First-principles data

According to PBEsol, the (112̄0) surface of PdAg₃ (P6̄m2, No. 187) (film thickness 7.1 Å) (remark: doubtful) has a density of states N(E) averaged over approximately EF ± 0.2 eV of 0.381 states/eV per atom. According to r²SCAN, the (10-10) surface of CoCuSn2 (P-3m1) (13.8 Å film) has a density of states N(E) averaged over approximately EF ± 0.2 eV of 0.632 states/eV per atom. At the PBE level, Ga₄SbAs₃ (P4̄3m, No. 215) shows a VRH shear modulus G of 35.16 GPa, a Young's modulus (Voigt–Reuss–Hill average) of 86.96 GPa, a formation energy referenced to the F4̄3m phases of GaSb and GaAs of 24.55 meV atom⁻¹, a Poisson's ratio from the Hill-averaged bulk and shear moduli of 0.237, a calculated Vickers hardness (empirical relation) of 5.309 GPa and an isotropic aggregate VP of 4.454 km s⁻¹. At the PET-MAD-S 1.6+D3(BJ) (machine-learned potential) level, SnSi4Ge5 (I-4) shows a VRH shear modulus G of 42.65 GPa, a Young's modulus (Voigt–Reuss–Hill average) of 107.3 GPa, an elastic modulus C11 of 122.1 GPa, an elastic modulus C12 of 45.21 GPa, an elastic modulus C13 of 53.52 GPa and an elastic modulus C33 of 116.1 GPa. According to PBEsol, RuNiGe₂ (P2₁/m, No. 11) has a cell volume per atom of 13.9 Å³ per atom. According to HSE06@PBE, neutral antimony on the bismuth site (Sb_Bi) (site 3 of 4) in Bi₄Sb₂Te₅Se (P3m1, No. 156) (supercell of 36 atoms) (remark: doubtful: the step to a band edge, which was taken from another method's bands, may not hold here) has a theoretical HOMO-LUMO gap of 0.078 eV. According to PBEsol, nitrogen on the oxygen site (N_O) (site 4 of 4) in BaPbTi₂O₆ (Pmm2, No. 25) (x_N = 16.7%) has a total spin magnetic moment of the cell of 1 Bohr magnetons and a largest single-site spin moment (m_max) of 0.600 Bohr magnetons. At the HSE06@PBE level, In5GaAl2P8 (Amm2) shows a theoretical energy gap of 1.74 eV. According to PBE+D3(BJ), a two-dimensional structure of VSSe (P3m1, No. 156) (1 ML) (remark: doubtful) has a density of states N(E) averaged over approximately EF ± 0.2 eV of 0.881 states/eV per atom. According to rev-vdW-DF2, a two-dimensional structure of GeBi₂Te₄ (R3̄m, No. 166) (2-layer) has an electron affinity of 4.40 eV. According to PBE, the (11-20) surface of CdHgSSe (R3m) (8.6 Å film) has an E_surf of 0.20 J/m2. According to PBEsol, a neutral Mo-on-As antisite (next to 2 Hf and 4 Mo) in HfMoAs2 (Imm2) (36-atom cell, from the pure elements) has an E_form of 3.10 eV. At the PBEsol level, SbTiO3 (R3m) shows a total magnetic moment per atom of 0.17 μB per atom. According to PBE, the (101) surface of ThCr2Si2-type BaRu₂As₂ (film thickness 11.9 Å) has a density of states N(E) averaged over approximately EF ± 0.2 eV of 0.669 states/eV per atom. At the LDA level, neutral interstitial oxygen (Oᵢ) in MgZn₄O₅ (Cm, No. 8) (supercell of 30 atoms) shows a theoretical width of the largest electronic gap close to EF of 1.166 eV and a theoretical HOMO-LUMO gap of 1.166 eV. Measurements on Zn0.8Mg0.2O (alloy, wurtzite, P63mc) find an optical gap of 3.75 eV (film, 300 K, nominal composition, Mg fraction 0.1725 by EDX, Tauc plot of absorption). At the LDA level, the (100) surface of SnGeO₄ (Cmmm, No. 65) (film thickness 12.9 Å) (remark: doubtful: it includes the strain energy of another functional's geometry) shows an E_surf of 1.42 J/m2. At the PBE level, the (112̄0) surface of CuPt-ordered InGaAs₂ (R3m, No. 160) (film thickness 4.2 Å) shows an electron affinity of 3.66 eV. According to LAK, Sn substituting for Al in BaAlSiH (P3m1) (under +0.5% of biaxial strain in the (0001) plane (on the ordered crystal's own axes), 1 in 9) (remark: doubtful: it includes the strain energy of another functional's geometry) has a ΔE_sub of 1.17 eV. According to HSE06@PBE, the (110) surface of Cs₂BrI (P4/mmm, No. 123) (film thickness 15.5 Å) has a theoretical Eg (direct) of 4.587 eV. According to HSE06@PBE, Cd₄Se₃S (Cm, No. 8) has a theoretical energy gap of 1.45 eV. According to PBE, cubic Laves phase EuPd₂ has a largest single-site spin moment (m_max) of 6.727 Bohr magnetons. Experimentally, it has an ordered moment of 7 μB (single crystal, for Eu, magnetization). According to PBEsol, the (010) surface of shcherbinaite (V₂O₅) (film thickness 5.8 Å) has an ionization energy of 6.69 eV. According to PBE, germanium on the indium site (Ge_In) in InAlS₃ (R3c, No. 161) (substituted fraction x = 1/6) (remark: doubtful) has a total spin magnetic moment of the cell of 0.245 Bohr magnetons and a largest single-site spin moment (m_max) of 0.046 Bohr magnetons. At the PBE level, a (111) film of Al (about 12 Å thick) shows a lattice constant a of 2.858 angstrom, an average nearest-neighbor distance of 2.858 angstrom and a vertical distance between the top and bottom atoms of 9.425 angstrom. According to PET-MAD-S 1.6 (machine-learned potential), the (001) surface of B1 YS (film thickness 8.3 Å) has an E_surf of 0.59 J/m2. According to LDA, w-BN (remark: doubtful: it includes the strain energy of another functional's geometry) has a ΔHf of -1.58 eV per atom. Measurements on it find a formation enthalpy of -1.364 eV/atom (powder, 298.15 K, fluorine bomb calorimetry). At the PET-OMAD-S (machine-learned potential) level, ZnSnPAs (R3m, No. 160) (remark: without LO-TO splitting) shows a highest Γ-point phonon frequency of 316 cm⁻¹. At the PBEsol level, a neutral vacant aluminum site (Va_Al) (site 1 of 2) in ScAl₂InO₆ (R3, No. 146) (supercell of 40 atoms) shows a theoretical width of the largest electronic gap close to EF of 3.389 eV and a theoretical HOMO-LUMO gap of 0.000 eV. According to PBE, neutral hydrogen at an interstitial site (Hᵢ) in hcp Os (supercell of 36 atoms) has a density of states N(E) averaged over approximately EF ± 0.4 eV of 0.583 states/eV per atom. At the rev-vdW-DF2 level, a sheet of Ge2SbBiSe5 (P3m1) (1 layer) (remark: doubtful) shows an ionization energy of 5.55 eV. At the PBE+rVV10L level, the (112̄0) surface of delafossite CuRhO₂ (film thickness 9.2 Å) shows an ionization energy of 4.64 eV. According to LDA, WMoN₂ (P6₃/mmc, No. 194) (remark: doubtful: the average over energy may be far from the value at the Fermi level itself, and can even change the other way) has a density of states N(E) averaged over approximately EF ± 0.4 eV of 0.387 states/eV per atom.